Simulation summary

- cubic perovskite FeSrO3 in No. 221: DFT (LDA) volume 10 A^3/atom
- monoclinic HfO2 in P21/c, -1% biaxial strain in the (010) plane: PET-OMat-S (machine-learned potential) volume 12 A^3/atom; vs measured: unstrained HfO2 (P21/c): volume 11.53 Å³/atom (diffraction)
- TiSi2C3 in P3m1: MACE-MPA-0 (machine-learned potential) volume 11 A^3/atom
- AlInBeTe3Se in No. 1: DFT-r2SCAN volume 29 A^3/atom